- InAlGaAs₃ (Cm): HSE06@PBE theoretical E_g (direct) 0.899 eV
- CdHgBeTe3 (P3m1), +1.5% uniaxial strain along [1-100]: DFT (PBE) volume 31.8 A^3/atom
- Mo2Se3Te (P3m1), +1% biaxial strain in the (0001) plane, other dimensions held: PBE+D3(BJ) (remark: doubtful) ⟨ε_∞⟩ 15.56, n_∞ (orientational average) 3.945
- simple cubic Bi (Pm-3m): MACE-MPA-0 (machine-learned potential) volume 35.1 A^3/atom [experiment: Bi (R-3m): volume = 35.39 Å³/atom (diffraction)]
- HfO2 (P42/nmc), +2% biaxial strain in the (001) plane: HSE06@PBE theoretical E_g 6.19 eV [experiment: unstrained HfO2 (monoclinic, P21/c): band gap = 5.8 eV]
- AlBNP (P3m1), +2% biaxial strain in the (0001) plane, other dimensions held: DFT (PBE) (remark: without LO-TO splitting) ω_max(Γ) 808 1/cm
- β-quartz GeO₂, at 6 GPa: DFT (PBE) (remark: doubtful) c-axis lattice parameter 6.016 Å, average nearest-neighbor distance 1.749 Å, average nearest-neighbor distance at the 4-coordinate Ge site 1.749 Å
- ZrTiO₄ (Cm), -2.4% biaxial strain in the (010) plane: PET-MAD-S 1.6 (machine-learned potential) volume 13.0 A^3/atom
- V2Te3 (R-3), +2% biaxial strain in the (0001) plane: optB86b-vdW theoretical E_g 0.00 eV
- Al₃GaSb₂As₂ (Cmm2), +3.6% biaxial strain in the (001) plane, other dimensions held: DFT (PBEsol) (remark: doubtful: the gap is so narrow that the bands may be inverted) direction-averaged hole mass m_h (harmonic mean) 0.070 m₀
- TaMoSe₃Te (P3m1), -1% uniaxial strain along [1-100]: r²SCAN+rVV10 electronic DOS in a window of about ±0.2 eV centered on the Fermi energy 0.535 states/eV per atom
- LaLuO3 (P3m1), +4.5% shear strain between [0001] and [1-100]: HSE06@PBE theoretical E_g (direct) 6.037 eV [experiment: LaLuO3 (Pnma): optical gap = 5.6 eV (at an unstated temperature, on a single crystal)]
- FePt2Pd (P4/mmm): revTPSS magnetic moment per atom 1.12 μ_B/atom
- ScTaO₄ (P2/c), on the lattice of YTaO4: DFT (PBE) average nearest-neighbor distance 2.005 Å, average nearest-neighbor distance at the 8-coordinate Sc site 2.447 Å
- InGa2AlO6 (Cm), -1.6% biaxial strain in the (001) plane: PBE+D4 theoretical E_g (direct) 1.843 eV
- CsAuLiCl3 (Ama2): PET-MAD-S 1.6 (machine-learned potential) ΔH_f -1.51 eV atom⁻¹